Formula & Symmetry & Case & Method & Remark & Result & observed \\
\hline
MnFe2Co & P2/m & +2% biaxial strain in the (001) plane, other dimensions held & DFT (PBE) & - & average DOS within approximately ±0.2 eV of the Fermi level 1.123 states/eV per atom; spin polarization near the Fermi level 39.83 %; largest on-site spin moment 2.378 Bohr magnetons; E$_{strain}$ 10.19 meV/atom; half-trace of the in-plane stress tensor (compression negative) 6.869 GPa & - \\
CdFeSi$_{2}$O$_{6}$ & C2/c & - & r2SCAN meta-GGA & - & net magnetization 0.4 μB/atom & - \\
Cd4TeSeS2 & Cm & - & MS2 & doubtful: it includes the strain energy of another functional's geometry & ΔH$_{f}$ -0.5 eV atom⁻¹ & - \\
Zr$_{5}$CuPb$_{3}$ intermetallic & P6$_{3}$/mcm & (10$\bar{1}$0) biaxial strain, ε = -0.5% & PET-MAD-S 1.6 (machine-learned potential) & - & cell volume per atom 22 Å^3/atom & - \\
aluminum nitride AlN & P6$_{3}$/mmc & ε = +1.5% along [11$\bar{2}$0], all other strain components zero & DFT (PBE) & - & wavenumber of the lowest-lying optical phonon at the Brillouin zone centre (negative if imaginary) 153.8 cm-1 & - \\
In$_{3}$AlPSb$_{3}$ & Pmm2 & - & PET-OMAD-S (machine-learned potential) & - & bulk modulus B$_{0}$ 47 GPa & - \\
vanadium tungsten molybdenum sulfide V$_{2}$WMoS$_{8}$ & Pmm2 & (010) biaxial strain, ε = +0.75% & DFT-LDA & doubtful & average DOS within approximately ±0.4 eV of the Fermi level 0.448 states/eV per atom & - \\
HfGeN$_{2}$ & C2/m & - & DFT (PBEsol) & - & harmonic mean of the directional hole effective masses 0.235 m_0 & - \\
palladium nickel germanide Pd$_{3}$NiGe$_{4}$ & Pm & under 5 GPa pressure & DFT (PBEsol) & - & longest Ge–neighbour distance in the first coordination sphere 2.801 angstrom; change in cell volume -3.084 % & - \\
SrTiGeO5 & P21/c & -2.4% biaxial strain in the (001) plane & MACE-MPA-0+D3(BJ) (machine-learned potential) & - & cell volume per atom 13 Å^3/atom & unstrained SrTiGeO5 (P21/c): volume = 12.75 Å³/atom (diffraction) \\
W$_{2}$GeSi$_{3}$ & Imma & - & PET-OMat-S (machine-learned potential) & - & cell volume per atom 14 Å^3/atom & - \\
Ti5Al2C3 & R-3m & - & rSCAN & - & average DOS within approximately ±0.2 eV of the Fermi level 0.288 states/eV per atom & - \\
TaTiRe$_{2}$ intermetallic & P2/m & ε$_{biax}$ = -1.5% in the (001) plane, all other strains zero & r2SCAN meta-GGA & - & average DOS within approximately ±0.2 eV of the Fermi level 0.453 states/eV per atom & - \\
cubic WC & - & - & r²SCAN+D3(BJ)-ATM+SOC & - & cell volume per atom 10 Å^3/atom & WC (P-6m2): volume = 10.38 Å³/atom (diffraction) \\
HfTiGe2 & P21/m & - & DFT (PBEsol) & - & average nearest-neighbor distance at the 9-coordinate Ge site 2.703 angstrom & - \\
perovskite caesium cadmium fluoride & - & biaxial ε$_{∥}$ = -2%, (001) plane & r2SCAN meta-GGA & - & wavenumber of the lowest-lying optical phonon at the Brillouin zone centre (negative if imaginary) 83.32 cm-1 & - \\